Formula  Symmetry  Case  Method  Remark  Result  experiment
orthorhombic intermetallic TiNb5  Cmmm  -  SevenNet-l3i5 (machine-learned potential)  doubtful: it relaxed to a cell whose proportions differ from the given one's by over 8%; without LO-TO splitting  highest-frequency Γ mode without LO–TO splitting 201 cm⁻¹  -
monoclinic Si2GeGa  Cm  -  r2SCAN  doubtful  mean Fermi speed 8.978 10⁵ m/s  -
monoclinic Ba6Se3TeS2  C2/m  -  MS2  doubtful  directionally averaged hole effective mass (harmonic mean) 0.580 m_e  -
orthorhombic ordered In0.8Ga0.2As0.2Sb0.8  Imm2  at 4.5 GPa  PET-OMat-S (machine-learned potential)  -  lowest zone-center optical phonon frequency (negative if imaginary) 22.98 cm⁻¹  -
tetragonal intermetallic Pd3Cu  I4/mmm  -  HSE06  -  theoretical E_gap 0.00 eV  -
rhombohedral Cd4BeTe5 (cadmium beryllium telluride)  R3m  -  HSE06  -  theoretical minimum direct band gap 1.743 eV  -
CaAgTeCl  R-3m  -  rVV10  -  lowest zone-center optical phonon frequency (negative if imaginary) 36.04 cm⁻¹  -
orthorhombic intermetallic CoPd5  Cmmm  -  PBEsol  without LO-TO splitting  highest-frequency Γ mode without LO–TO splitting 234 cm⁻¹  -
HfPt4  I4/m  on the lattice of VPt4  r2SCAN  -  average nearest-neighbor distance ⟨dNN⟩ 2.739 angstrom; average distance from the Hf site to its 12 nearest neighbors 2.758 angstrom  -
LaAuAl  C2/m  -  HSE06  -  density of electronic states g(E) within roughly 0.2 eV on either side of the Fermi level 0.480 states/eV per atom  -
monoclinic elemental fluorine  C2/m  at 3 GPa  r²SCAN+D3(BJ)  -  lowest zone-center optical phonon frequency (negative if imaginary) 121.6 cm⁻¹  -
triclinic Hg2CdMg3Se2Te4  P1  -  r²SCAN+D3(BJ)  -  volume 31.5 Å³/atom  -
rhombohedral Au2In2SnSb (gold indium tin antimonide)  R3m  -  PET-OMat-S (machine-learned potential)  -  lowest zone-center optical phonon frequency (negative if imaginary) 18.08 cm⁻¹  -
trigonal CaLaAu2As2 (calcium lanthanum gold arsenide)  P-3m1  -  r²SCAN+rVV10  -  theoretical E_gap 0.00 eV  -
Cs3La3Te2S4  P1  -  PBEsol  -  largest normal-mode wavenumber at the simulation cell's Brillouin-zone center 225.8 cm⁻¹; mixing energy relative to CsLaTe2 and CsLaS2 in the R3m structure 28.01 meV atom⁻¹  -
tetragonal intermetallic Pt2PdCu3  P4/mmm  -  PBEsol  -  in-plane ρλ product 6.680 10⁻¹⁶ Ω m²; out-of-plane (c-axis) ρλ product 10.60 10⁻¹⁶ Ω m²; Poisson's ratio νH in the Hill approximation 0.367; longitudinal sound speed in the polycrystalline material 4.513 km/s; transverse sound velocity vt of the polycrystalline aggregate 2.066 km/s; Debye temperature from elastic wave velocities 293.5 K  -
Ga2FeAsS3  Cm  on the lattice of Ga2AlAsS3  HSE06  -  maximum local spin moment 3.836 μB  -
tetragonal barium tungsten oxide  I4_1/amd  -  Hartree-Fock  -  theoretical E_gap 14.04 eV  -
monoclinic barium acetylide  C2/m  -  HSE06  -  theoretical minimum direct band gap 3.463 eV  -
rhombohedral Hf2S3 (hafnium sulfide)  R-3m  -  r²SCAN+rVV10  -  theoretical density 7.493 g/cm^3; average nearest-neighbor distance ⟨dNN⟩ 2.540 angstrom; cell parameter a 3.641 angstrom; cell length c 26.24 angstrom; average distance from the Hf site to its 6 nearest neighbors 2.552 angstrom  -
Rb2SnCl6  P-3m1  -  PET-MAD-S 1.6 (machine-learned potential)  -  volume 29.2 Å³/atom  Rb2SnCl6 (Fm-3m): volume 28.94 Å³/atom (diffraction)
trigonal Mn3HgSe3Te  P3m1  -  PBEsol  not the ground state; without LO-TO splitting  highest-frequency Γ mode without LO–TO splitting 210 cm⁻¹  -
cubic Sc3GaN (scandium gallium nitride)  Pm-3m  -  HSE06  -  density of electronic states g(E) within roughly 0.4 eV on either side of the Fermi level 0.368 states/eV per atom  -
TaPO5  P4/nmm  at 5 GPa  r2SCAN  -  cell parameter a 6.402 angstrom; cell length c 3.937 angstrom; theoretical density 6.008 g/cm^3; average nearest-neighbor distance ⟨dNN⟩ 1.606 angstrom; shortest O–neighbor distance in the first coordination shell 1.522 angstrom; first-shell O bond distance (max.) 1.818 angstrom  -
tetragonal RbMgTlF4 (rubidium magnesium thallium fluoride)  I4mm  -  r2SCAN  without LO-TO splitting  highest-frequency Γ mode without LO–TO splitting 444 cm⁻¹  -
rhombohedral Na2LiAu3C6 (sodium lithium gold carbide)  R32  -  vdW-DF2  -  formation energy from the elements -0.11 eV per atom  -
tetragonal SrAuSi (strontium gold silicide)  I-4m2  -  r2SCAN  -  formation energy from the elements -0.67 eV per atom  -
SrPbP  P4/nmm  at 3 GPa  N12  -  volume 27.4 Å³/atom  -
Ti7VC4  R3m  -  optB88-vdW  -  density of electronic states g(E) within roughly 0.4 eV on either side of the Fermi level 0.670 states/eV per atom  -
Cd2SnGeAs4  I-42m  -  PET-MAD-S 1.6 (machine-learned potential)  without LO-TO splitting  highest-frequency Γ mode without LO–TO splitting 256 cm⁻¹  -
cubic intermetallic W3Ir  Pm-3n  -  PBEsol  without LO-TO splitting  highest-frequency Γ mode without LO–TO splitting 261 cm⁻¹  -
tetragonal Cd2AgAlTe4 (cadmium silver aluminum telluride)  I-42m  -  r²SCANh  -  theoretical minimum direct band gap 1.873 eV  -